Computed values

nickel zirconium titanium oxide (Ni₂ZrTiO₆) [R3, No. 146] by DFT-PBE => a-axis lattice constant 5.218 Å, c-axis length 13.86 Å
CoPdNi [P3m1] by DFT-r2SCAN => near-Fermi-level density of states (DOS, window half-width ≈ 0.2 eV) 1.066 states/eV per atom, average electron speed at the Fermi level 3.338 10⁵ m/s, spin polarization around the Fermi energy -72.27 %, largest local magnetic moment (spin contribution) 2.079 Bohr magnetons
ordered Sn₀.₇₅Ge₀.₂₅O₂ [Immm, No. 71], Bi_Sn center (site 2 of 2), sublattice concentration 1/6 by PBE+D3(BJ) => calculated max. energy gap near E_F 0.296 eV, calculated highest occupied to lowest unoccupied eigenvalue gap 0.000 eV
hafnium tungsten nitride (HfWN₂) [P3, No. 143], neutral V_W center (6-fold site), 36-atom supercell, referenced to the pure elements by PET-MAD-S 1.6 (machine-learned potential) => defect formation enthalpy ΔH_f 1.60 eV
zirconium telluride (ZrTe₂) [P3̄m1, No. 164], 2D slab, 1 layer thick by PBE+D3(BJ) => formation energy from the elements -0.74 eV atom⁻¹
Mg4Ti2SiGeO12 [R3] by DFT (LDA) (remark: doubtful: it includes the strain energy of another functional's geometry) => mixing enthalpy with respect to R3 Mg₂TiGeO₆ and R3 Mg₂TiSiO₆ 3.095 meV/atom
CuAl intermetallic [P6̄m2, No. 187] by DFT-PBE => near-Fermi-level density of states (DOS, window half-width ≈ 0.4 eV) 0.269 states/eV per atom
platinum tin sulfide (PtSnS) [P2₁3, No. 198], I_S center, x_I = 25% by DFT-PBEsol => a-axis lattice constant 6.257 Å, average nearest-neighbor distance at the 4-coordinate dopant site 2.720 Å, change in average atomic volume 7.190 %
lautite (CuAsS) [Pnma, No. 62], Ni_Cu center, sublattice concentration 1/8 by MACE-MPA-0 (machine-learned potential) => ΔE_sub 0.13 eV
hafnium silicide (HfSi) [P6₃/mmc, No. 194] by PET-OMAD-S (machine-learned potential) => volume 19.3 A^3/atom [measured: HfSi (Pnma): volume = 16.97 Å³/atom (diffraction)]
indium antimonide (In₃Sb) [Pm3̄m, No. 221], neutral V_Sb center, 32-site supercell by DFT (LDA) => average nearest-neighbor outward relaxation at the defect site -0.067 Å, max. displacement of host atoms 0.067 Å
(110) Zr₂CO surface [P4/mmm, No. 123], slab thickness = 9.2 Å by DFT-PBEsol => near-Fermi-level density of states (DOS, window half-width ≈ 0.2 eV) 0.402 states/eV per atom
Al₄BP₅ [Cm, No. 8] by HSE06@PBE => calculated E_g 1.94 eV
ferroelectric LiTaO₃ [R3c, No. 161] by DFT-PBEsol => volume 10.6 A^3/atom [measured: volume = 10.57 Å³/atom (293 K, diffraction)]
WMoS2Se2 [Pm], sheet, 2 layers by MS2 => calculated lowest direct bandgap 1.103 eV [measured: WMoS2Se2 (alloy, P63/mmc): optical gap = 1.74 eV (nanostructure, UV-Vis absorbance)]
lead tin oxide (PbSnO₂) [P4/nmm, No. 129], 2D slab, 5-layer slab by revPBE+D3(BJ) (remark: doubtful) => ionization potential 3.09 eV
Si-III, neutral V_Si center, 32-atom supercell, referenced to the pure elements by modified Tersoff (force field) => defect formation enthalpy ΔH_f 1.52 eV [measured: Si (Fd-3m): vacancy formation energy = 3.85 eV (neutral vacancy)]
titanium sulfide (TiS₂) [P3̄m1, No. 164], 2D slab, 2-layer slab by vdW-DF2 => vacuum work function 6.02 eV
aluminum oxide (Al₂O₃) [R3m, No. 160], P_O center (site 2 of 3), sublattice concentration 1/21 by DFT-PBEsol => net spin magnetization integrated over the cell 0.999 Bohr magnetons, largest local magnetic moment (spin contribution) 0.291 Bohr magnetons
YTaBr₃Cl₅ [P1, No. 1] by DFT-r2SCAN (remark: doubtful: it includes the strain energy of another functional's geometry) => mixing enthalpy with respect to P2 YTaCl₈ and P2 YTaBr₈ -3.401 meV/atom
lanthanum cobalt silicide (LaCoSi), (100)-oriented slab, ~8 Å thick, indexed on the ordered crystal's axes, outermost Si replaced by Ga by DFT (LDA) => near-Fermi-level density of states (DOS, window half-width ≈ 0.2 eV) 0.822 states/eV per atom
AlBAsSb [R3m, No. 160], neutral V_As center, 28-atom supercell, referenced to the pure elements by DFT-PBE => defect formation enthalpy ΔH_f 2.86 eV
Ni₃Cu intermetallic [I4/mmm, No. 139], (100) surface plane, slab thickness = 5.3 Å by DFT-PBE => surface formation energy 2.06 J/m2
tantalum molybdenum sulfide (TaMoS₄) [P6̄m2, No. 187], Ga_Mo center, sublattice concentration 1/4 by optB88-vdW => near-Fermi-level density of states (DOS, window half-width ≈ 0.4 eV) 0.574 states/eV per atom